How well do first-principles methods describe Cs2Sb (Pnma)?

Volume
- calculated, PBE0: 49.81 Å³/atom
- calculated, HSE06: 49.93 Å³/atom
- calculated, r2SCAN: 49.53 Å³/atom
- calculated, SCAN: 49.08 Å³/atom
- calculated, r2SCAN+rVV10: 47.23 Å³/atom
- calculated, BEEF-vdW: 52.94 Å³/atom
- calculated, PBEsol: 46.47 Å³/atom
- calculated, vdW-DF-cx: 46.07 Å³/atom
- calculated, vdW-DF2: 53.82 Å³/atom
- calculated, r2SCAN-L: 49.47 Å³/atom
- calculated, HSE06+D3: 44.23 Å³/atom
- calculated, vdW-DF3-opt2: 46.64 Å³/atom
- calculated, LDA: 43.48 Å³/atom
- calculated, BLYP: 56.44 Å³/atom
- expt.: 46.27 Å³/atom (diffraction)